formula & symmetry & case & method & remark & result & expt. \\
\hline
cubic LiPtIn2 & Fm-3m & - & GGA-PBE & - & length of lattice vector a 6.613 Å; mass per unit volume 9.912 g cm⁻³; mean nearest-neighbor separation 2.864 Å & - \\
IrSi & F-43m & at 12 GPa & SevenNet-0 (machine-learned potential) & - & V/N 18.3 A^3/atom & IrSi (Pnma) at ambient pressure: volume 13.99 Å³/atom (diffraction) \\
tetragonal Pb2FeNbO6 & P4/mmm & - & LAK & not the ground state & DOS near EF (about ±0.2 eV) 0.050 states/eV per atom; electron spin polarization in an energy window around EF -32.25 %; largest single-site spin moment (m_max) 4.187 μ_B & PbFe0.5Nb0.5O3 (alloy, rhombohedral perovskite, R3): ordered moment 0.8 μB (polycrystal, for Fe, 77 K, neutron diffraction) \\
trigonal ZrSi2C3 & P3m1 & - & vdW-DF2 & - & DOS near EF (about ±0.2 eV) 0.310 states/eV per atom & - \\
monoclinic ordered Mg0.75Zn0.25O & C2/m & - & GGA-PBE & - & directional harmonic mean hole mass ⟨1/mh*⟩⁻¹ 1.204 m_e & - \\
tetragonal CrHfCN & P4/mmm & - & GGA-PBE & - & mass per unit volume 9.933 g cm⁻³; mean nearest-neighbor separation 2.188 Å; length of lattice vector a 3.094 Å; c-axis lattice parameter 4.479 Å; ⟨d⟩ from the Cr site to its 6 NNs 2.205 Å & - \\
trigonal MgZn2O3 & P-3m1 & - & GGA-PBEsol & without LO-TO splitting & highest phonon wavenumber at q = 0 (without LO–TO splitting) 560 1/cm & - \\
rhombohedral Tl3SbS3 & R3m & +0.75% uniaxial deformation along [11-20] & GGA-PBEsol & - & lowest ω_opt(Γ) (< 0 if imaginary) 31.89 1/cm & - \\
monoclinic ordered Sn0.3Ge0.7 & Cm & - & optB88-vdW & - & enthalpy of formation 0.05 eV atom⁻¹ & - \\
Ba2InSbS5 & Cmc21 & - & HSE06@PBE & - & theoretical minimum direct band gap 2.493 eV & - \\
rhombohedral InAlMgO4 & R3m & - & GGA-PBEsol & - & bulk modulus B 167 GPa & - \\
orthorhombic ordered WGe0.5Si1.5 & Amm2 & -1% uniaxial deformation along [100] & GGA-PBE & - & V/N 14.0 A^3/atom & - \\
orthorhombic LiCH3Se3 & Pna21 & - & r2SCAN+D4 & doubtful & directional harmonic mean hole mass ⟨1/mh*⟩⁻¹ 2.384 m_e & - \\
monoclinic ordered In0.25Ga0.75Sb & Pm & - & PET-MAD-S 1.6 (machine-learned potential) & - & V/N 30.4 A^3/atom & - \\
trigonal BaSb2O6 & P-31m & - & PET-OMat-S (machine-learned potential) & - & V/N 16.4 A^3/atom & volume 15.59 Å³/atom (294 K, diffraction) \\
trigonal CaTiMoO6 & P312 & - & GGA-PBEsol & - & V/N 12.5 A^3/atom & - \\
rhombohedral CrNbCN & R3m & - & GGA-PBE & - & mass per unit volume 7.058 g cm⁻³; mean nearest-neighbor separation 2.102 Å; length of lattice vector a 3.089 Å; c-axis lattice parameter 14.60 Å; ⟨d⟩ from the Cr site to its 6 NNs 2.130 Å & - \\
orthorhombic CaCdAsI & Pmm2 & - & HSE06@PBE & - & theoretical energy band gap 1.72 eV & - \\
NbZr2O6 & I4/mmm & +2.4% biaxial strain in the (110) plane & PET-OMat-S (machine-learned potential) & - & V/N 11.5 A^3/atom & - \\
HfN & F-43m & -1% biaxial strain in the (110) plane & PET-MAD-S 1.6 (machine-learned potential) & - & energy relative to the unstrained structure 2.125 meV/atom; avg. in-plane stress (+ = tension) -2.587 GPa & - \\
antiperovskite Fe3RhN & Pm-3m & +1% biaxial strain in the (001) plane & LDA (VWN) & - & theoretical energy band gap 0.00 eV & - \\
trigonal LaLu2ScO6 & P3m1 & - & LDA (VWN) & doubtful & directional harmonic mean hole mass ⟨1/mh*⟩⁻¹ 1.384 m_e & - \\
tetragonal Cs2AuTlI6 & P4/mmm & P = 8 GPa & GGA-PBEsol & - & V/N 33.9 A^3/atom & - \\
orthorhombic SnSi2C3 & Imm2 & - & r²SCAN & doubtful: it includes the strain energy of another functional's geometry & enthalpy of formation 0.05 eV atom⁻¹ & - \\